{"formula": "Ag2Se", "sg": "Pnma", "xc": "PBEsol", "remark": "without LO-TO splitting", "highest-frequency Γ mode without LO–TO splitting [1/cm]": 175}
{"formula": "PtGe2", "sg": "Fm-3m, cubic", "xc": "r²SCAN", "remark": "without LO-TO splitting", "highest-frequency Γ mode without LO–TO splitting [1/cm]": 169}
{"formula": "AgCo3NbTa", "sg": "R3m, rhombohedral", "xc": "PBEsol", "remark": "without LO-TO splitting", "highest-frequency Γ mode without LO–TO splitting [1/cm]": 384}
{"formula": "Y2MgSiO6", "sg": "I4/m, tetragonal", "xc": "r²SCAN", "remark": "without LO-TO splitting", "highest-frequency Γ mode without LO–TO splitting [1/cm]": 814}
{"formula": "GaSc5N6", "sg": "Pmmm, orthorhombic", "xc": "r²SCAN", "remark": "without LO-TO splitting", "highest-frequency Γ mode without LO–TO splitting [1/cm]": 681}
{"formula": "ScInN2", "sg": "R3m", "xc": "r²SCAN", "remark": "without LO-TO splitting", "highest-frequency Γ mode without LO–TO splitting [1/cm]": 595}
{"formula": "Mg2AuGaSe4", "sg": "I-42m", "xc": "r²SCAN", "remark": "without LO-TO splitting", "highest-frequency Γ mode without LO–TO splitting [1/cm]": 284}
{"formula": "h-BN", "case": "+4.5% shear strain between [11-20] and [1-100]", "xc": "rVV10", "remark": "without LO-TO splitting", "highest-frequency Γ mode without LO–TO splitting [1/cm]": 1351, "observed": "unstrained BN (hexagonal, AA' stacking, P63/mmc): highest zone-centre phonon = 1366 cm⁻¹ (Raman spectroscopy)"}
{"formula": "PtSnZr2S8", "sg": "P3m1, trigonal", "case": "on the lattice of Zr2SnPtSe8", "xc": "r2SCAN+D3(BJ)", "remark": "without LO-TO splitting", "highest-frequency Γ mode without LO–TO splitting [1/cm]": 336}
{"formula": "Pt3Ir", "sg": "Pmmm, orthorhombic", "xc": "r²SCAN", "remark": "without LO-TO splitting", "highest-frequency Γ mode without LO–TO splitting [1/cm]": 190}
{"formula": "InGa2Al3As4Sb2", "sg": "Cm", "case": "-1.5% uniaxial strain along [100]", "xc": "r²SCAN", "remark": "without LO-TO splitting", "highest-frequency Γ mode without LO–TO splitting [1/cm]": 361}
{"formula": "FeB2", "sg": "Pnma, orthorhombic", "case": "at 15 GPa", "xc": "PBEsol", "remark": "without LO-TO splitting", "highest-frequency Γ mode without LO–TO splitting [1/cm]": 987}
{"formula": "Ti2TaAl3", "sg": "Pmmm", "xc": "EAM (force field)", "remark": "doubtful: it relaxed to a cell whose proportions differ from the given one's by over 8%; without LO-TO splitting", "highest-frequency Γ mode without LO–TO splitting [1/cm]": 262}
{"formula": "AuPtLaMg", "sg": "R3m, rhombohedral", "xc": "PET-MAD-S 1.6 (machine-learned potential)", "remark": "without LO-TO splitting", "highest-frequency Γ mode without LO–TO splitting [1/cm]": 276}
{"formula": "VW2Ti3", "sg": "P4/mmm, tetragonal", "xc": "SevenNet-0 (machine-learned potential)", "remark": "not the ground state; without LO-TO splitting", "highest-frequency Γ mode without LO–TO splitting [1/cm]": 263}
{"formula": "Au2Cs3Br", "sg": "Immm, orthorhombic", "xc": "HSE06", "remark": "without LO-TO splitting", "highest-frequency Γ mode without LO–TO splitting [1/cm]": 68}